Compound  Space group  Case  Method  Volume [Å³ per atom]  experimental value
Cs2LiInF6  No. 164  -  r2SCAN+rVV10  17.7  -
In3Al3P2Sb4  No. 156  at 6 GPa  optB88-vdW  27.0  -
AlB5P5As  No. 6  -1% strain applied along the [010] axis  r2SCAN meta-GGA  13.3  -
KTlSeS  Ima2  +0.75% uniaxial strain along [010]  MS-PBEl  30.2  -
Zn4SeS2Te  No. 8  -  Stillinger-Weber (force field)  22.9  -
ScGe2SbSe2S3  Cm  -  optPBE-vdW  24.7  -
SnGeO4  I-4m2  -0.8% biaxial strain in the (001) plane  SG4  12.1  -
Rb2K2CdP2  No. 166  -  DFT (PBEsol)  37.1  -
LiCoO2  Pmmn  -  PET-OMat-S (machine-learned potential)  8.2  LiCoO2 (R-3m): volume = 8.06 Å³/atom (diffraction)
La4NiPt3Si4  C2  -  MACE-MPA-0 (machine-learned potential)  22.1  -
Sr2Li2HfSe5  No. 12  -  r2SCAN meta-GGA  24.5  -
TaIr4Al5  No. 123  -  r2SCAN meta-GGA  14.0  -
In3AlP2As2  No. 38  +1.5% strain applied along the [001] axis  PET-OMAD-S (machine-learned potential)  25.5  -
RuPd2PtGe2  No. 115  -  DFT (PBEsol)  15.4  -
Hf2SnS2Se4  No. 156  (0001) biaxial strain, ε = -1.5%  r2SCAN+D3(BJ)  24.0  -
strontium dihydride (SrH2)  No. 225  -  DFT (PBEsol)  16.2  SrH2 (Pnma): volume = 14.93 Å³/atom (293 K, diffraction)
chalcopyrite CdSnAs2  I-42d  +2% uniaxial strain along [110]  r2SCAN+D3(BJ)  28.1  -
LaAuO3  No. 167  -  vdW-DF  15.1  LaAuO3 (Pbcm): volume = 15.02 Å³/atom (diffraction)
BeZn3Te4  No. 160  -  MACE-MPA-0+D3(BJ) (machine-learned potential)  26.9  -
TiRuAl2  No. 216  (001) biaxial strain, ε = +2.4%  r2SCAN meta-GGA  14.5  -
Mg3ZnTe4  No. 8  -  r2SCAN meta-GGA  32.5  -
iron monosulfide (FeS)  No. 194  -  HSEsol  12.6  FeS (P-62c): volume = 15.10 Å³/atom (diffraction)
silicon monophosphide (SiP)  No. 160  -  r2SCAN+D3(BJ)  20.3  SiP (Cmc21): volume = 20.64 Å³/atom (293 K, diffraction)
NaHCl2  No. 58  -  optB88-vdW  20.8  -